Computed values

1. YGeAsO6 (P312, #149): HSE volume 11 Å³/atom
2. Ca2As (I4/mmm, #139): r²SCAN volume 27 Å³/atom
3. orthorhombic germanium(II) selenide: r2SCAN+D4 volume 24 Å³/atom [experiment: volume = 22.91 Å³/atom (diffraction)]
4. vanadium(II) oxide (Pmmn, #59): r2SCAN+rVV10 volume 10 Å³/atom [experiment: VO (Fm-3m): volume = 8.57 Å³/atom (diffraction)]
5. HfZr2Ga2 (P4/mbm, #127): r²SCAN volume 20 Å³/atom
6. LaLuPd2Si6 (P4mm): r²SCAN volume 18 Å³/atom
7. AgMnBr3 (R-3): r2SCAN+U+rVV10 volume 26 Å³/atom
8. gallium monophosphide: r2SCAN+rVV10 volume 20 Å³/atom [experiment: volume = 20.24 Å³/atom (diffraction)]
9. LiMnAs (P4/nmm, #129): r²SCAN volume 17 Å³/atom [experiment: volume = 18.72 Å³/atom (diffraction)]
10. diboron trioxide (P32, #145): r2SCAN+rVV10 volume 12 Å³/atom [experiment: B2O3 (P3121): volume = 9.05 Å³/atom (diffraction)]
11. Tl2ZnI4 (I-42m, #121): r2SCAN+rVV10 volume 37 Å³/atom [experiment: Tl2ZnI4 (P21): volume = 38.66 Å³/atom (diffraction)]
12. CsClF2 (R-3m, #166): HSE volume 23 Å³/atom
13. nadorite (PbSbO2Cl): HSE volume 19 Å³/atom [experiment: volume = 18.69 Å³/atom (diffraction)]
14. Ca2Ge3 (P4/mbm, #127): r²SCAN volume 23 Å³/atom
15. RbNaMg2F6 (Amm2): r²SCAN volume 13 Å³/atom
16. CaLa3Bi3Te (Pm-3m, #221), no spin: r²SCAN volume 36 Å³/atom